Simulation summary

trirutile-type magnesium ditantalate by r2SCAN meta-GGA → r2SCAN high-frequency relative permittivity 4.68
TiWMoO8 (space group P21) by r2SCAN meta-GGA → r2SCAN high-frequency relative permittivity 5.99
PbP2S6 (space group Fdd2) by r2SCAN meta-GGA → r2SCAN high-frequency relative permittivity 5.98
Bi2CaO6 (space group P-31m) by r2SCAN meta-GGA → r2SCAN high-frequency relative permittivity 4.30
Ga2PSe (space group P3m1) by r2SCAN meta-GGA → r2SCAN high-frequency relative permittivity 8.40
NaSiB3 (space group R-3m) by r2SCAN meta-GGA → r2SCAN high-frequency relative permittivity 7.18
In2Zn4As3I5 (space group Pmm2) by r2SCAN meta-GGA → r2SCAN high-frequency relative permittivity 6.89
copper aluminium disulphide (CuAlS2) (space group Pmc21) by r2SCAN meta-GGA → r2SCAN high-frequency relative permittivity 5.95
PtMgF6 (space group R-3) by r2SCAN meta-GGA → r2SCAN high-frequency relative permittivity 2.56
Al3AuFe3Cs4H18 (space group P-1) by r2SCAN meta-GGA → r2SCAN high-frequency relative permittivity 3.43
Nb3TaSc4O16 (space group Pmm2) by r2SCAN meta-GGA → r2SCAN high-frequency relative permittivity 5.09
LaMg2NbN4 (space group P3121) by r2SCAN meta-GGA → r2SCAN high-frequency relative permittivity 5.95
MgSiF6 (space group R-3) by r2SCAN meta-GGA → r2SCAN high-frequency relative permittivity 1.89
ordered Sn0.5Ge0.5Br4 (space group F-43m) by r2SCAN meta-GGA → r2SCAN high-frequency relative permittivity 3.15
Cu2CdGeSe3S (space group Cm) by r2SCAN meta-GGA → r2SCAN high-frequency relative permittivity 10.83
GaBeBSe4 (space group I-4) by r2SCAN meta-GGA → r2SCAN high-frequency relative permittivity 6.71
AlMgF5 (space group C2/c) by r2SCAN meta-GGA → r2SCAN high-frequency relative permittivity 1.92
Ge3P4 (space group P-43m) by r2SCAN meta-GGA → r2SCAN high-frequency relative permittivity 14.06
In3TaSe4 (space group I-43m) by r2SCAN meta-GGA → r2SCAN high-frequency relative permittivity 9.08
WMgSiO6 (space group P312) by r2SCAN meta-GGA → r2SCAN high-frequency relative permittivity 4.98
orthorhombic calcium metastannate by r2SCAN meta-GGA → r2SCAN high-frequency relative permittivity 3.94
IrAsS (space group R3m) by r2SCAN meta-GGA → r2SCAN high-frequency relative permittivity 14.35
Nb2Ti3Sr4O15 (space group R-3m) by r2SCAN meta-GGA → r2SCAN high-frequency relative permittivity 5.62
NbAlMg2O6 (space group R3) by r2SCAN meta-GGA → r2SCAN high-frequency relative permittivity 3.92
CuSi2BAs4 (space group I-4) by r2SCAN meta-GGA → r2SCAN high-frequency relative permittivity 14.00
ordered Hf0.75Ti0.25O2 (space group I-42m) by r2SCAN meta-GGA → r2SCAN high-frequency relative permittivity 5.00
aluminium orthovanadate (AlVO4) (space group Cmm2) by r2SCAN meta-GGA → r2SCAN high-frequency relative permittivity 5.32
In2CdGeN4 (space group Pmn21) by r2SCAN meta-GGA → r2SCAN high-frequency relative permittivity 7.18
YAH (yttrium monoaluminate) by r2SCAN meta-GGA → r2SCAN high-frequency relative permittivity 3.54 [observed: YAlO3 (orthorhombic distorted perovskite (Pbnm), Pnma): electronic permittivity 3.677 (single crystal, along a, 300 K, spectroscopic ellipsometry)]
Ca2BaO3 (space group P-3m1) by r2SCAN meta-GGA → r2SCAN high-frequency relative permittivity 3.77
ZrAl3ZnN5 (space group P21) by r2SCAN meta-GGA → r2SCAN high-frequency relative permittivity 5.27
Be5O5H (space group Cm) by r2SCAN meta-GGA → r2SCAN high-frequency relative permittivity 2.85